According to HSE06, Bi2CoNiO6 in No. 99 has a magnetic moment of 0.1 μB/atom.
At the rSCAN level, MoMnO4 in No. 65 shows a magnetic moment of 0.7 μB/atom.
According to PBE, NbCrZn4 in P63/mmc has a magnetic moment of 0.0 μB/atom.
According to LDA, CsCl-type MnHg in No. 221 (+1.5% (111) biaxial strain) has a magnetic moment of 0.0 μB/atom.
According to WC, Mn2Co2N in No. 123 (-1% (110) biaxial strain) has a magnetic moment of 1.1 μB/atom.
As measured, CrSb2 (I4/mcm) has a saturation moment per atom of 0.4 μB (saturation moment). According to PBE, CuAl2-type CrSb2 in I4/mcm (spins alternating (001) planes) has a magnetic moment of 0.0 μB/atom.
According to PBEsol, FeGe2 in Fmmm (+4.5% shear strain between [100] and [001]) has a magnetic moment of 0.0 μB/atom.
At the LDA level, BiFe2SbO6 in No. 8 (+2% (100) biaxial strain) shows a magnetic moment of 1.0 μB/atom.
When PdFe (disordered fcc, Fm-3m) is measured, the saturation moment per atom is 1.5 μB (298 K, atomically disordered). At the r2SCAN level, L10 PdFe shows a magnetic moment of 1.7 μB/atom.
At the PBE level, LaScMn2O6 in P-3m1 shows a magnetic moment of 0.8 μB/atom.
According to WC, CoPt2Cu in No. 119 has a magnetic moment of 0.6 μB/atom.
As measured, unstrained GdPd3 (cubic AuCu3 type, Pm-3m) has a saturation moment per atom of 1.75 μB (1.8 K, isothermal magnetisation). At the r2SCAN level, GdPd3 in No. 221 (+1.6% (110) biaxial strain) shows a magnetic moment of 1.8 μB/atom.